ScK3Cl6 (space group Fm-3m, #225) was studied in PET-OMat-S (machine-learned potential), where its atomic volume equals 33 A^3/atom. Within PET-OMat-S (machine-learned potential), infinite-layer CoCaO2 (space group P4/mmm, #123) (-1% uniaxial strain along [100]) is found to have an atomic volume of 12 A^3/atom. Sn3Ba (space group Pm-3m, #221) was studied in GGA-PBEsol, where its atomic volume equals 29 A^3/atom. Measurements on Sn3Ba (P63/mmc) find a volume of 30.93 Å³/atom (120 K, diffraction). Co3NiSi8 (space group C2/m) was studied in GGA-PBEsol, where its atomic volume equals 13 A^3/atom.